Computed values

| Formula | Space group | Case | Functional | Remark | Result | measured |
|---|---|---|---|---|---|---|
| O6 Ru1 Sr2 Zr1 | I4/m, #87 | (001) in-plane biaxial strain of -4.5% | DFT (r2SCAN) | - | spin polarization around the Fermi energy -100 %; largest local spin magnetic moment μ$_{spin}$ 1.444 Bohr magnetons; strain energy per atom 58.30 meV/atom; average in-plane stress (tensile positive) -16.61 GPa | - |
| HfSnO4 | Cmmm | +2.4% uniaxial strain along [100] | DFT (PBEsol) | doubtful | longest center-to-vertex distance in the O coordination polyhedron 2.124 angstrom | - |
| O6 Sn2 Ti1 Zr1 | Pmm2, #25 | - | DFT (PBE) | doubtful | hole effective mass m$_h$* harmonically averaged over directions 0.481 m_e | - |
| Mn2 Ni5 Pt1 | P4/mmm, #123 | - | PET-OMat-S (machine-learned potential) | - | c$_{44}$ 129.6 GPa | - |
| diamond-cubic germanium | - | - | hybrid DFT (HSE06) | - | theoretical band gap E$_g$ 0.32 eV | - |
| moly disulfide (MoS$_2$) | - | two-dimensional (2D) nanosheet | DFT (PBEsol) | - | ionization potential 5.96 eV | - |
| orthorhombic barium metatitanate | - | under uniaxial strain of +0.75% in the [001] direction | rigid-ion Morse (force field) | doubtful | mean atomic volume 12.9 A^3/atom | unstrained BaTiO3 (Amm2): volume 12.87 Å³/atom (diffraction) |
| aluminium orthophosphate (AlPO$_4$) | P$\bar{4}$2$_1$m, #113 | - | hybrid DFT (HSE06) | - | theoretical band gap E$_g$ 5.53 eV | AlPO4 (phase not stated): optical gap 8.1 eV |
| Y7AlN8 | Cm | - | DFT (r2SCAN) | - | ⟨d⟩ from the Y site to its 4 NNs 2.322 angstrom | - |
| bismuth oxyselenide (Bi$_2$O$_2$Se) | I4/mmm, #139 | (110) in-plane biaxial strain of +0.8% | DFT (PBEsol) | - | perpendicular strain ε$_⊥$ along the (110) normal -0.448 % | - |
| GaN | P63/mmc | - | PBE0@PBE | - | theoretical direct gap E$_g$,dir 3.057 eV | GaN (wurtzite, P63mc): band gap 3.5 eV (300 K) |
| 1T-TiSe2 | P-3m1 | - | optB88-vdW | without LO-TO splitting | highest Γ-point phonon frequency 278 cm⁻¹ | - |